At the rVV10 level, tetraindium triselenide (space group Pnnm, orthorhombic) shows an a-axis lattice constant of 12.591 Å, a lattice constant b of 15.584 Å and a unit cell dimension c of 4.206 Å. Experiment gives it a = 15.287, b = 12.306, c = 4.08 Å (powder X-ray diffraction, on the paper's own axes). At the rev-vdW-DF2 level, NaAsSe2 (space group Pbca) shows an a-axis lattice constant of 5.827 Å, a lattice constant b of 24.171 Å and a unit cell dimension c of 11.836 Å. Experiment gives it a = 5.83, b = 24.27, c = 11.82 Å (diffraction, on the paper's own axes). According to BEEF-vdW, vulcanite copper(II) telluride (space group Pmmn, orthorhombic) has an a-axis lattice constant of 3.269 Å, a lattice constant b of 4.074 Å and a unit cell dimension c of 7.389 Å. As measured, it has a = 3.154, b = 4.093, c = 6.962 Å (vulcanite, orthorhombic Pmmn, on the paper's own axes). According to DFT (LDA), beta-Na2S2 (space group P63/mmc) has an a-axis lattice constant of 4.367 Å and a unit cell dimension c of 9.859 Å. When it is measured, a = 4.494, c = 10.228 Å (X-ray rotation and powder photographs). At the DFT-PBE level, alpha-Ti (space group P63/mmc) shows an a-axis lattice constant of 2.939 Å and a unit cell dimension c of 4.650 Å. In experiments on it, a = 2.95, c = 4.683 Å (α, hcp, commercially pure). At the revPBE+D3 level, HoAu3 (space group Pmmn) shows an a-axis lattice constant of 4.940 Å, a lattice constant b of 5.997 Å and a unit cell dimension c of 5.088 Å. As measured, it has a = 4.966, b = 6.06, c = 5.086 Å (diffraction, on the paper's own axes). According to DFT (r2SCAN), spinel magnesium chromite has an a-axis lattice constant of 8.331 Å. When it is measured, a = 8.32 Å (H1_1 (spinel type), diffraction). According to OFR2, LuCoC₂ (space group Amm2, orthorhombic) has an a-axis lattice constant of 3.419 Å, a lattice constant b of 4.445 Å and a unit cell dimension c of 5.898 Å. In experiments on it, a = 3.421, b = 4.488, c = 5.989 Å (295 K, powder X-ray diffraction, on the paper's own axes). According to BLYP, Ru₂VGe (space group Fm3̄m, cubic) has an a-axis lattice constant of 6.118 Å. At the MS2 level, Li₂ZnSnSe₄ (space group Pc, monoclinic) shows an a-axis lattice constant of 6.722 Å, a lattice constant b of 7.062 Å, a unit cell dimension c of 10.695 Å and a beta of 128.89 degrees. Experiment gives Li2ZnSnSe4 (Pc) a = 6.685, b = 7.03 Å (single crystal, 296 K, single-crystal X-ray diffraction, on the paper's own axes). At the rVV10 level, Fe2Mo3O8 (space group P63mc) shows an a-axis lattice constant of 5.861 Å and a unit cell dimension c of 9.911 Å. In the lab, it shows a = 5.773, c = 10.054 Å (hexagonal kamiokite, paramagnetic, 300 K, powder X-ray diffraction refinement). At the r²SCAN+rVV10 level, K₂Sn₂S₅ (space group C2/c, monoclinic) shows an a-axis lattice constant of 11.040 Å, a lattice constant b of 7.705 Å, a unit cell dimension c of 11.628 Å and a beta of 108.19 degrees. At the DFT (LDA) level, Ba₂B₆O₉(OH)₄ (space group P2₁, monoclinic) shows an a-axis lattice constant of 6.663 Å, a lattice constant b of 8.602 Å, a unit cell dimension c of 8.294 Å and a beta of 100.71 degrees. At the r²SCAN+rVV10 level, Ti₅Ge₃ (space group P6₃/mcm, hexagonal) shows an a-axis lattice constant of 7.531 Å and a unit cell dimension c of 5.177 Å. In experiments on Ti5Ge3 (P63/mcm), a = 7.563, c = 5.228 Å (D8_8). At the r²SCAN+D4 level, YNiC2 (space group Amm2) shows an a-axis lattice constant of 3.595 Å, a lattice constant b of 4.477 Å and a unit cell dimension c of 5.968 Å. In the lab, it shows a = 3.573, b = 4.508, c = 6.035 Å (orthorhombic CeNiC2-type, Amm2 setting, powder XRD, on the paper's own axes). According to LAK, pyrite-type manganese ditelluride has an a-axis lattice constant of 7.132 Å. In experiments on it, a = 6.95 Å (C2 (pyrite type), diffraction). At the RPBE level, Na₃Sn₂ClF₆ (space group R3̄c, rhombohedral) shows an a-axis lattice constant of 6.037 Å and a unit cell dimension c of 46.947 Å. Measurements on it find a = 5.741, c = 43.503 Å (296 K, X-ray diffraction). According to r²SCAN+rVV10, tetrahedrite Cu₁₂Sb₄S₁₃ has an a-axis lattice constant of 10.248 Å. When it is measured, a = 10.34 Å (tetrahedrite). At the PBE0 level, LiCaAlF6 (space group P-31c) shows an a-axis lattice constant of 5.016 Å and a unit cell dimension c of 9.687 Å. Measurements on it find a = 5, c = 9.65 Å (single crystal). At the B3LYP level, paramelaconite (Cu₄O₃) shows an a-axis lattice constant of 5.925 Å and a unit cell dimension c of 9.912 Å. Measurements on Cu4O3 (I41/amd) find a = 5.84, c = 9.93 Å (paramelaconite, tetragonal). According to BEEF-vdW, KEuGeS₄ (space group P2₁, monoclinic) has an a-axis lattice constant of 6.825 Å, a lattice constant b of 6.760 Å, a unit cell dimension c of 8.817 Å and a beta of 107.48 degrees. At the BLYP level, K3SmGa3B12S12I (space group P6322) shows an a-axis lattice constant of 13.235 Å and a unit cell dimension c of 9.544 Å. As measured, it has a = 12.921, c = 9.318 Å (293 K, diffraction). According to revPBE+D3, full-Heusler Ni₂NbGa has an a-axis lattice constant of 5.891 Å. Measurements on it find a = 5.956 Å (experimental value quoted from Waki et al.). According to optB86b-vdW, BaMn₂P₂ (space group I4/mmm, tetragonal) has an a-axis lattice constant of 3.772 Å and a unit cell dimension c of 12.738 Å. In experiments on BaMn2P2 (I4/mmm), a = 4.038, c = 13.065 Å (ThCr2Si2-type tetragonal, 300 K, powder XRD).